DFT-PBE predicts that Na2MgPb (P63/mmc) has an average volume per atom of 29.3 A^3/atom. When Na2MgPb (P63/mmc) is measured, the volume is 28.75 Å³/atom (293 K, diffraction).

PET-OMat-S+D3(BJ) (machine-learned potential) predicts that InTe (R3m) has an average volume per atom of 35.2 A^3/atom. As measured, InTe (Fm-3m) has a volume of 29.22 Å³/atom (diffraction).

rev-vdW-DF2 predicts that an As dopant on a Se site (next to 3 Mo) in MoNbS2Se2 (P3m1) (1 in every 8 substituted) (remark: doubtful: it includes the strain energy of another functional's geometry) has a substitutional energy of 1.40 eV.

PBEsol+D3(BJ) gives a neutral O vacancy (next to 2 Mg and 2 Zn) in MgZnO2 (C2) (36-atom cell) a calculated width of the largest electronic gap close to EF of 1.711 eV and a calculated HOMO-LUMO gap of 1.711 eV. Experiment gives Mg0.5Zn0.5O (alloy) a band gap of 4.5 eV (film, metastable solid solution).

SevenNet-l3i5 (machine-learned potential) gives a neutral Ge vacancy (site 2 of 2) in SiGe2N4 (P21/m) (28-atom cell, from the pure elements) a defect formation enthalpy ΔHf of 8.98 eV.

HSE06@PBE gives ordered Ga0.5Al0.5N (P3m1) a calculated direct gap Eg,dir of 4.403 eV.

WC gives the (111) surface of cubic SrF2 (Fm-3m) (10.0 Å film) a surface energy per unit area of 0.44 J/m². Measurements on it find a surface energy of 0.43 J/m² (single crystal, (111) face, cleavage).

HSE06@PBE gives S substituting for Se (site 1 of 7) in WMo3Se7Te (P1) (1 in 14) a calculated width of the largest electronic gap close to EF of 1.161 eV and a calculated HOMO-LUMO gap of 1.161 eV.

DFT-PBEsol gives In2BAs3 (11-20) (P3m1) (4.1 Å thick film) (remark: doubtful: it includes the strain energy of another functional's geometry) a surface energy per unit area of 0.24 J/m².

HSE06@PBE predicts that ordered Hf0.5Zr0.5O2 (100) (I-4m2) (8.0 Å thick film) has a calculated band-gap energy of 5.92 eV.

HSE06@PBE gives Bi4SSe5 (Pm) a calculated direct gap Eg,dir of 0.683 eV.

WC predicts that a (110)-oriented film of LaSe (roughly 8 Å in thickness, outermost La sites occupied by Pb) has an E_vac − EF of 3.68 eV.

DFT-PBEsol gives an In dopant on an Al site (10-fold site) in Al4CuRu (R-3m) (1 in every 16 substituted) a cell length a of 4.090 Å, a c-axis length of 20.49 Å, a ⟨dNN⟩ (dopant site, 10-fold coordination) of 2.804 Å and a relative change in volume per atom of 1.536 %.

DFT-PBE gives the (010) surface of VCrH (Cm) (4.3 Å film) (remark: doubtful) a surface energy per unit area of 2.77 J/m².

PET-OMAD-S (machine-learned potential) gives ordered BiSbSe0.5Te2.5 (Cm) an incompressibility of 33 GPa.

PBE+D3 predicts that corundum-type In2O3 (0001) (R-3c) (9.8 Å thick film) (remark: doubtful: it includes the strain energy of another functional's geometry) has a surface energy per unit area of 1.34 J/m².

DFT-PBEsol predicts that ordered Hf0.5Ti0.5O2 (100) (P2_1) (9.7 Å thick film) has a surface energy per unit area of 1.44 J/m².

DFT-PBE gives orthorhombic PdTi martensite (001) (9.8 Å thick film) a density of electronic states g(E) within roughly 0.2 eV on either side of the Fermi level of 1.215 states/eV per atom.

PBE0 gives beta-Si3N4 a calculated width of the largest electronic gap close to EF of 6.632 eV and a calculated HOMO-LUMO gap of 6.632 eV. Experimentally, Si3N4 (amorphous) has a band gap of 5.0 eV (approximate value).

PET-OMAD-S (machine-learned potential) predicts that ScTiN2 (P3m1) has a shear modulus (VRH average) of 173.5 GPa, a Young's modulus (Voigt–Reuss–Hill average) of 416.8 GPa, a C11 of 454.4 GPa, a C12 of 107.9 GPa, a C13 of 130.5 GPa and a C33 of 443.5 GPa.

DFT-PBEsol predicts that ZnRu2Ge (110) (P4/mmm) (8.4 Å thick film) has a surface energy per unit area of 1.89 J/m².

DFT-PBE gives a (11-20) film of Cs2O (about 8 Å thick, with K for the outermost Cs) an electron affinity of 1.42 eV.

DFT-PBEsol gives cubic TiC an average volume per atom of 9.9 A^3/atom. In experiments on it, the volume is 10.13 Å³/atom (diffraction).

DFT-PBEsol predicts that Mo3CrC2N2 (11-20) (P-6m2) (7.1 Å thick film) (remark: doubtful) has an average nearest-neighbor distance ⟨dNN⟩ of 2.028 Å, an extent of the slab's atomic coordinates along the surface normal of 5.669 Å and a min. internuclear distance of 1.863 Å.

DFT-r2SCAN gives ZnO (110) (F-43m) (6.4 Å thick film) an average nearest-neighbor distance ⟨dNN⟩ of 1.904 Å, an extent of the slab's atomic coordinates along the surface normal of 4.857 Å and a min. internuclear distance of 1.859 Å.

DFT-PBEsol predicts that Hg4Te3S (P-43m) has an isotropic aggregate VS of 1.206 km/s and an elastic Debye temperature θD of 127.5 K.

HSE06@PBE gives GaSBr (Pmmn) a calculated width of the largest electronic gap close to EF of 2.153 eV and a calculated HOMO-LUMO gap of 2.153 eV.

WC gives CoFe2Ni (P-6m2) a density of electronic states g(E) within roughly 0.4 eV on either side of the Fermi level of 1.285 states/eV per atom, a spin polarization ratio near the Fermi energy of -37.64 % and a maximum local spin moment of 2.402 Bohr magnetons.

PET-OMat-S+D3(BJ) (machine-learned potential) gives ordered Hf0.5Zr0.5SnSe4 (C2) an average volume per atom of 29.8 A^3/atom.

DFT (LDA) gives a freestanding sheet of GaTe (R3m) (4-layer stack) (remark: doubtful) an ionization potential (IP) of 4.86 eV. Measurements on GaTe (C2/m) find an ionisation energy of 4.95 eV.

DFT-r2SCAN gives an I dopant on a Te site (next to 3 Mo) in ordered W0.5Mo0.5Te2 (P-6m2) (1 in every 16 substituted) a calculated width of the largest electronic gap close to EF of 0.607 eV and a calculated HOMO-LUMO gap of 0.000 eV.

WC predicts that a (110)-oriented film of TlI (roughly 15 Å in thickness, outermost Tl sites occupied by Rb) has an ionization potential (IP) of 4.70 eV.